BeTe in F-43m
functional: r²SCAN, harmonic
lowest optical phonon at Γ (negative if imaginary) by r2SCAN: 455 cm⁻¹
highest phonon at Γ without the LO shift by r2SCAN: 455 cm⁻¹
lowest phonon among the waves that double the cell (negative if imaginary) by r2SCAN: 72 cm⁻¹
most imaginary phonon (negative, or 0 if there is none) by r2SCAN: 0 cm⁻¹
top of the phonon spectrum by r2SCAN: 537 cm⁻¹
mean phonon frequency by r2SCAN: 280 cm⁻¹
observed: BeTe (F-43m): highest zone-centre phonon = 461 cm⁻¹ (film, Raman scattering)

magnesium peroxide in Pnnm
functional: r²SCAN, harmonic
lowest optical phonon at Γ (negative if imaginary) by r2SCAN: 186 cm⁻¹
highest phonon at Γ without the LO shift by r2SCAN: 929 cm⁻¹
lowest phonon among the waves that double the cell (negative if imaginary) by r2SCAN: 135 cm⁻¹
most imaginary phonon (negative, or 0 if there is none) by r2SCAN: 0 cm⁻¹
top of the phonon spectrum by r2SCAN: 931 cm⁻¹
mean phonon frequency by r2SCAN: 421 cm⁻¹

NaAgZn4Sc2O8 in R-3m
functional: r²SCAN, harmonic
lowest optical phonon at Γ (negative if imaginary) by r2SCAN: 31 cm⁻¹
highest phonon at Γ without the LO shift by r2SCAN: 690 cm⁻¹
lowest phonon among the waves that double the cell (negative if imaginary) by r2SCAN: 14 cm⁻¹
most imaginary phonon (negative, or 0 if there is none) by r2SCAN: 0 cm⁻¹
top of the phonon spectrum by r2SCAN: 690 cm⁻¹
mean phonon frequency by r2SCAN: 319 cm⁻¹

BaCdSiS4 in Ama2
functional: r²SCAN+rVV10, harmonic
lowest optical phonon at Γ (negative if imaginary) by r2SCAN: 20 cm⁻¹
highest phonon at Γ without the LO shift by r2SCAN: 540 cm⁻¹
lowest phonon among the waves that double the cell (negative if imaginary) by r2SCAN: 10 cm⁻¹
most imaginary phonon (negative, or 0 if there is none) by r2SCAN: 0 cm⁻¹
top of the phonon spectrum by r2SCAN: 566 cm⁻¹
mean phonon frequency by r2SCAN: 220 cm⁻¹